Calculated properties

Calculations on ScGd3O (Pm-3m) (ε_biax = -1.2% in the (001) plane) with HISS (remark: not the ground state) yield a volume of 24 Å³ per atom. With r2SCAN, we obtain for MnTa3 (P4/mmm) a density of states within about 0.2 eV of the Fermi level of 0.595 states/eV per atom and a mean Fermi velocity of 5.935 10⁵ m/s. With optB88-vdW, we obtain for Ga2ZnAg2 (P-3m1) (remark: doubtful: it includes the strain energy of another functional's geometry) a formation energy of 0.1 eV per atom. With LDA, we obtain for AuRbKBr3Cl (Pm) a calculated band gap of 0.0 eV. Calculations on TlPS2Se2 (P1) (at the lattice parameters of InPS2Se2) with PBEsol (remark: doubtful) yield a static dielectric constant of 16. Calculations on In2S3 (Imm2) (ε_[100] = -1%, uniaxial) with HSE12 yield a calculated smallest direct gap of 2.276 eV. Experiment gives unstrained In2S3 (β, I41/amd) a smallest direct gap of 2.0 eV (300 K, optical). With PET-OMAD-S (machine-learned potential), we obtain for PbGe12Si3 (P3m1) (remark: without LO-TO splitting) a highest zone-center phonon of 382 cm⁻¹. Calculations on ordered Ga0.25Al0.75P0.5As0.5 (Cmm2) with r2SCAN yield a volume of 22 Å³ per atom. With WC, we obtain for InCaSeS (R3m) a density of states within about 0.2 eV of the Fermi level of 0.743 states/eV per atom and a mean Fermi velocity of 2.306 10⁵ m/s. Calculations on P2SSe2 (C2/m) with PET-OMAD-S+D3(BJ) (machine-learned potential) (remark: doubtful: it relaxed to a cell whose proportions differ from the given one's by over 8%; without LO-TO splitting) yield a highest zone-center phonon of 421 cm⁻¹. Calculations on 8H-ZnS (P63mc) (ε_biax = -3.6% in the (10-10) plane) with HSE06 (remark: without LO-TO splitting) yield a highest zone-center phonon of 360 cm⁻¹. Experiment gives unstrained ZnS (F-43m) a highest zone-centre phonon of 278 cm⁻¹ (at 16 K, by Raman scattering). With MACE-MPA-0 (machine-learned potential), we obtain for Al3Ir2Lu (P6/mmm) (remark: without LO-TO splitting) a highest zone-center phonon of 395 cm⁻¹. With PBEsol, we obtain for Sn8CoFe3 (P422) (remark: doubtful; without LO-TO splitting) a highest zone-center phonon of 208 cm⁻¹. With PBEsol, we obtain for Al4PN2Sb (P-4m2) a lowest optical phonon at the zone centre (negative if imaginary) of 74.76 cm⁻¹. With MS-B86bl, we obtain for NbNiGe (P63mc) a formation energy of -0.5 eV per atom. With HSE06+D3, we obtain for VSeBr (P21/m) (remark: doubtful: the k-points may have missed a band edge, or a crossing of bands) a calculated band gap of 1.3 eV. With MACE-MPA-0 (machine-learned potential), we obtain for Cd4SSe2Te (R3m) a formation energy of -0.6 eV per atom. Calculations on ZnBeSi2Sb4 (I-4) with r2SCAN yield an elastic Debye temperature of 315.4 K. Calculations on ordered W0.5Mo1.5Nb (Amm2) with PBEsol yield a volume of 16 Å³ per atom. Calculations on TiSi2C3 (P3m1) with PBEsol (remark: without LO-TO splitting) yield a highest zone-center phonon of 817 cm⁻¹. With PET-OMAD-S (machine-learned potential), we obtain for InZnPtBa (R3m) an elastic constant C44 of 10.90 GPa, a Poisson's ratio (Hill average) of 0.371, a longitudinal speed of sound in a polycrystal of 2.922 km/s, a transverse speed of sound in a polycrystal of 1.322 km/s and an elastic Debye temperature of 150.3 K. Calculations on SnPb3MgTe5 (R3m) with PBEsol yield a calculated band gap of 0.4 eV. Calculations on Cs2TiBr5I (I4mm) with PET-MAD-S 1.6 (machine-learned potential) yield a formation energy of -1.8 eV per atom. With optB88-vdW, we obtain for Al2S2Se (Immm) a hole mass (harmonic mean over directions) of 0.455 m_e. With HSE06, we obtain for ZnAg2Au (P4/mmm) a calculated band gap of 0.0 eV. With MS2, we obtain for TaMoPt2 (Pmmm) a calculated band gap of 0.0 eV. Calculations on Y2NiSi (Amm2) with MACE-MPA-0 (machine-learned potential) yield a volume of 21 Å³ per atom. Calculations on Ga2SiS (I-42d) (ε_[100] = +2%, uniaxial) with PBEsol yield a lowest optical phonon at the zone centre (negative if imaginary) of 77.82 cm⁻¹. With r2SCAN, we obtain for Ni5Co (P-6m2) a magnetic moment of 0.9 μB per atom. Calculations on Al2B (P-3m1) with r2SCAN+rVV10 yield a density of states within about 0.2 eV of the Fermi level of 0.250 states/eV per atom. Calculations on Bi3Al3CdZn2Te3 (Cm) with r2SCAN yield a density of 5.873 g/cm³, a mean distance to the nearest neighbour of 2.700 Å, a lattice constant a of 7.730 Å, a lattice constant b of 13.39 Å, a lattice constant c of 7.724 Å and a β of the conventional cell of 109.5 °. Calculations on AlCsTe2 (C2) with LDA (remark: doubtful: it includes the strain energy of another functional's geometry) yield a formation energy of -0.8 eV per atom.